First-principles data

1. CaKBr$_{2}$I [Pmma]: AM05 formation energy from the elements -2.04 eV atom⁻¹
2. Sr$_{2}$ZrHfO$_{6}$ (strontium zirconium hafnium oxide) [P4/mmm]: LDA (remark: doubtful) directionally averaged hole effective mass (harmonic mean) 1.244 mₑ
3. GaTe (gallium(II) telluride), 2D form, strained -0.75% along both in-plane axes: GGA-PBE directionally averaged hole effective mass (harmonic mean) 2.155 mₑ, strain energy per atom 1.104 meV per atom, mean in-plane 2D stress (positive = tensile) -0.539 N/m
4. SnGe$_{2}$N$_{4}$ [R3m], biaxial ε$_{∥}$ = +1.6%, (0001) plane: PET-MAD-S 1.6 (machine-learned potential) strain energy per atom 8.352 meV per atom, average in-plane stress (tensile positive) 7.394 GPa
5. NaBiF6 [Fm-3m]: LDA electron effective mass m* 0.92 mₑ
6. MgCdZn2O4 [Pm], +3% biaxial strain in the (100) plane, other dimensions held: GGA-PBE strain energy per atom 16.39 meV per atom, average in-plane stress (tensile positive) 6.403 GPa
7. Zr$_{2}$GeSiO$_{8}$ [I$\bar{4}$], -2.4% uniaxial deformation along [001]: GGA-PBEsol (remark: doubtful) directionally averaged hole effective mass (harmonic mean) 1.570 mₑ
8. ScCdInO$_{4}$ (scandium cadmium indium oxide) [R3m]: GGA-PBEsol formation energy from the elements -2.14 eV atom⁻¹
9. SiO$_{2}$ (silicon dioxide) [P6$_{3}$22], biaxial ε$_{∥}$ = -1.2%, (0001) plane: non-SCC DFTB (tight binding) (remark: without LO-TO splitting) maximum zone-center phonon frequency (no LO-TO splitting) 1242 1/cm; vs experiment: unstrained SiO2 (rutile (stishovite), P42/mnm): highest zone-centre phonon 967 cm⁻¹ (Raman scattering)
10. TlSbGe$_{2}$N$_{4}$ [I$\bar{4}$]: GGA-PBEsol density of states within about 0.2 eV of the Fermi energy 0.471 states/eV per atom
11. La$_{2}$Y$_{2}$Lu$_{2}$O$_{9}$ (lanthanum yttrium lutetium oxide) [P3m1], +2.4% strain along [0001], no Poisson relaxation: r²SCAN strain energy per atom 4.261 meV per atom, uniaxial stress (tension positive) 3.924 GPa
12. Hf-Mn-Pd compound HfMn$_{2}$Pd$_{9}$ [R$\bar{3}$m]: GGA-PBE atomic volume 15.5 Å3/atom
13. Ag-Cu-Sn compound Ag$_{5}$CuSn$_{2}$ [Pmm2], +1% uniaxial deformation along [010]: r²SCAN first-shell Sn bond distance (max.) 3.057 angstrom, average Poisson strain -0.367 %
14. GaAl$_{3}$O$_{6}$ (gallium aluminum oxide) [R3], shear strain of +5.4% between the [11$\bar{2}$0] and [0001] directions: GGA-PBEsol directionally averaged hole effective mass (harmonic mean) 1.832 mₑ, strain energy per atom 9.780 meV per atom, shear component of the stress tensor 6.546 GPa
15. Sr$_{2}$CoWS$_{6}$ (strontium cobalt tungsten sulfide) [Fm$\bar{3}$m], at p = 8 GPa: GGA-PBE (remark: doubtful) density of states within about 0.2 eV of the Fermi energy 0.356 states/eV per atom, spin polarization ratio near the Fermi energy 16.57 %
16. Li$_{2}$ZrF$_{6}$ (lithium hexafluorozirconate) [P$\bar{3}$1m], biaxial ε$_{∥}$ = +1%, (0001) plane: GW (G0W0@PBEsol) theoretical electronic band gap 11.02 eV